First-principles data

- tin arsenide (I4/mmm): PET-OMAD-S (machine-learned potential) volume per atom 23.3 Å3/atom
- Ga4NP3 (P-43m): optB88-vdW volume per atom 18.7 Å3/atom
- GaIn4P3Sb2 (R3m): PET-MAD-S 1.6 (machine-learned potential) volume per atom 28.1 Å3/atom
- magnesium metasilicate (R3c): SevenNet-l3i5+D3(BJ) (machine-learned potential) volume per atom 8.4 Å3/atom [experimental value: MgSiO3 (Pbca): volume 10.40 Å³/atom (diffraction)]